First-principles data

crystal & symmetry & case & experiment & theory & remark & result \\
\hline
Rh2FeHf3 & #123 & - & - & MACE-MPA-0 (machine-learned potential) & - & formation energy -0.71 eV/atom \\
ordered GaP0.5As0.5 & #123 & at the lattice parameters of In2PAs & - & rVV10 & doubtful & density of states within about 0.2 eV of the Fermi level 0.644 states/eV per atom \\
ordered Mg0.25Hg0.75S0.5Se0.5 & #160 & under biaxial strain of -2% in the (0001) plane & - & DFT-PBEsol & - & energy relative to the unstrained cell 6.070 meV/atom; mean in-plane stress, positive in tension -1.804 GPa \\
MoBaO4 & #141 & - & MoBaO4 (scheelite, tetragonal, I41/a): formation enthalpy = -1550 kJ/mol (powder, 298.15 K, solution calorimetry) & DFT (r2SCAN) & - & formation energy -2.77 eV/atom \\
SnSc2Sb & #63 & - & - & hybrid DFT (HSE06) & - & elastic Debye temperature 296.0 K \\
Cs2Te3 & Cmc21 & +2% uniaxial strain along [100] & - & DFT-PBEsol & - & mean electron effective mass 0.49 m_e \\
Pb3Mn3Se5Te & #156 & - & - & DFT (r2SCAN) & - & net magnetic moment 1.25 μB/atom \\
Cr2Ti2HfN5 & #166 & - & - & HSEsol & not the ground state & calculated band gap 0.00 eV \\
Cu4ScGd & #53 & - & - & DFT-PBEsol & - & net magnetic moment 1.21 μB/atom \\
Al2TiLa3O9 & #164 & pressure: 12 GPa & - & DFT (r2SCAN) & - & volume 10.7 Å³/atom \\
C6H6N4O2 & #2 & under biaxial strain of -2% in the (100) plane & - & DFT (LDA) & - & calculated smallest direct gap 2.299 eV \\
ZnMn2W & #123 & - & - & hybrid DFT (HSE06) & doubtful & volume 15.4 Å³/atom \\
InNaSbH & #186 & - & - & r2SCAN-L & - & calculated band gap 1.16 eV \\
o-SiP & - & - & band gap = 1.71 eV & rev-vdW-DF2 & - & calculated band gap 1.11 eV \\
AlAgRu3Ta3 & #25 & - & - & PET-MAD-S 1.6 (machine-learned potential) & - & shear modulus (Hill average) 51.69 GPa; Young's modulus (Hill average) 142.1 GPa; Poisson's ratio (Hill average) 0.375; longitudinal speed of sound in a polycrystal 4.466 km/s; transverse speed of sound in a polycrystal 1.999 km/s; elastic Debye temperature 267.9 K \\
Cd6S5Te & #146 & pressure: 3 GPa & - & M06-SX & - & calculated band gap 2.07 eV \\
SnPb2S3 & #71 & - & - & hybrid DFT (HSE06) & doubtful: it includes the strain energy of another functional's geometry & formation energy -0.49 eV/atom \\
Xe & #225 & pressure: 4 GPa & - & PBEsol+D3 & - & volume 40.0 Å³/atom \\
PF3 & #40 & - & - & evGW0@PBEsol & - & calculated smallest direct gap 10.71 eV \\
NiMnCoFe3 & #99 & under biaxial strain of +0.8% in the (001) plane & - & PBEsol+DMFT & - & largest lasting moment of a d shell in the paramagnet 2.333 μB; largest instantaneous moment of a d shell 2.631 μB \\
MgSbAlTe4 & #82 & - & - & hybrid DFT (HSE06) & - & calculated band gap 0.59 eV \\
ordered Cd0.375Mg0.625Se0.5Te0.5 & #160 & - & - & DFT (r2SCAN) & - & hole mass (harmonic mean over directions) 0.394 m_e \\
ScHfSb & P4/nmm & - & - & DFT-PBEsol & - & volume 22.2 Å³/atom \\
NbCuO3 & #12 & +1.5% strain along the [001] axis, no transverse cell relaxation & - & DFT (r2SCAN) & - & energy relative to the unstrained cell 1.567 meV/atom; uniaxial stress, positive in tension 2.914 GPa \\